Formula & Space group & experiment & Method & Bulk modulus (Reuss bound) at 300 K calculated with r²SCAN [GPa] \\
\hline
ZrTiN & No. 59 & - & r2SCAN, Reuss's bound at 300 K & 148.3 \\
Ba2YMn3O7 & Pmmm & - & r2SCAN, Reuss's bound at 300 K & 121.1 \\
CaMn$_2$As$_2$ & No. 164 & - & r2SCAN, Reuss's bound at 300 K & 56.1 \\
Tm6Cu16Al7 & Fm-3m & - & r2SCAN, Reuss's bound at 300 K & 103.7 \\
2H-silver cobaltite & - & - & r2SCAN, Reuss's bound at 300 K & 178.2 \\
chalcopyrite zinc tin diphosphide & - & bulk modulus = 69.4 GPa (chalcopyrite, 298 K) & r2SCAN, Reuss's bound at 300 K & 71.5 \\
orthorhombic gadolinium scandium oxide & - & - & r2SCAN, Reuss's bound at 300 K & 168.8 \\
Ca$_2$Ge$_3$O$_8$ & No. 12 & - & r2SCAN, Reuss's bound at 300 K & 140.0 \\
3C-SiC & F-43m & bulk modulus = 225 GPa (zinc blende (3C, beta), quoted earlier experiment) & r2SCAN, Reuss's bound at 300 K & 221.0 \\
chalcopyrite ZGP & - & bulk modulus = 79 GPa (energy-dispersive x-ray diffraction in a diamond anvil cell) & r2SCAN, Reuss's bound at 300 K & 81.8 \\
Ba2DyReO6 & Fm-3m & - & r2SCAN, Reuss's bound at 300 K & 149.9 \\
ZrNbFe$_4$ & No. 216 & - & r2SCAN, Reuss's bound at 300 K & 145.7 \\